Calculated properties

formula & space group & theory & remark & theoretical band gap [eV] & lab value \\
\hline
P2Te2O9 & #9 & HSE06 hybrid DFT & - & 5.07 & band gap = 4.3 eV \\
CH3OSCl & #14 & r²SCAN+rVV10 & - & 2.33 & - \\
KCoFe2Cl8 & P1 & r²SCAN+U+rVV10 & - & 0.78 & - \\
C13H7F6N5 & #15 & HSE06 hybrid DFT & - & 4.12 & - \\
NaVH3BP2O10 & #15 & HSE06 hybrid DFT & - & 3.48 & - \\
PbC2O4·2H2O & #62 & HSE06 hybrid DFT & - & 4.32 & - \\
Ba2MnO4 & #33 & r²SCAN+U & - & 1.39 & - \\
Li3RhO4 & C2/m & HSE06 hybrid DFT & - & 1.97 & - \\
AuCr3O8 & #12 & HSE06 hybrid DFT & - & 2.21 & - \\
CsMgAlF6 & Imma & HSE06 hybrid DFT & - & 9.34 & - \\
MgRh3Zn4 & P4/mmm & r2SCAN meta-GGA & - & 0.00 & - \\
CdPdBr5 & #15 & HSE06 hybrid DFT & - & 0.00 & - \\
Cs2TiOF4 & #63 & HSE06 hybrid DFT & - & 6.53 & - \\
AcFe2RhO6(O2) & #10 & HSE06 hybrid DFT & - & 1.29 & - \\
CaMg8Ni4 & #139 & r2SCAN meta-GGA & - & 0.00 & - \\
CsHoMnCl6 & #149 & r²SCAN+U+rVV10 & 4f levels left out & 4.65 & - \\
NaMnGe2O6 & C2/c & HSE06 hybrid DFT & - & 2.74 & - \\
KSrScCl6 & P-31c & r²SCAN+rVV10 & - & 4.59 & - \\
NaIn(TeO3)2 & #61 & r2SCAN meta-GGA & - & 3.55 & - \\
Sr2CuTiSe5 & #36 & r2SCAN meta-GGA & - & 0.00 & - \\
Mn2PdTe4 & Fd-3m & HSE06 hybrid DFT & - & 0.00 & - \\
Li6CuF8 & I4/mmm & HSE06 hybrid DFT & - & 4.25 & - \\
HfTi2B4 & #71 & r2SCAN meta-GGA & - & 0.00 & - \\
Cs2CoMnS4 & #70 & HSE06 hybrid DFT & - & 0.88 & - \\
BiNiIrO6 & #102 & r²SCAN+U & - & 0.42 & - \\
CoGe(BO3)2 & #148 & HSE06 hybrid DFT & - & 4.96 & - \\
Sc7C2Bi3 & #65 & r2SCAN meta-GGA & - & 0.00 & - \\
maslovite (BiPtTe) & - & HSE06 hybrid DFT & - & 0.00 & BiPtTe (pyrite type): band gap = 0 eV (a metal, no gap) \\
SC16 CuCl & - & HSE06 hybrid DFT & - & 2.18 & CuCl (zincblende, F-43m): band gap = 3.4 eV \\
C20H26N4NiO8 & #2 & r²SCAN+rVV10 & - & 1.78 & - \\
Cr2V4S9 & #15 & r2SCAN meta-GGA & - & 0.00 & - \\
C24H28N4O14 & #1 & HSE06 hybrid DFT & - & 2.62 & - \\